Within r2SCAN meta-GGA, Hf₂Ti₂VN₅ in C2/m (+1% biaxial strain parallel to (001)) is found to have a longest distance from Hf to its first shell of neighbours of 2.274 Å and a strain normal to the (001) plane of -0.653 %. MnB₂SnO₆ in R3̄ was studied in PBE+U, where its magnetic moment equals 0.00 μB per atom. In the lab, it shows a saturation moment per atom of 0.502 μB (powder, in a saturating field, 1.8 K, saturation magnetization in fields up to 14 T).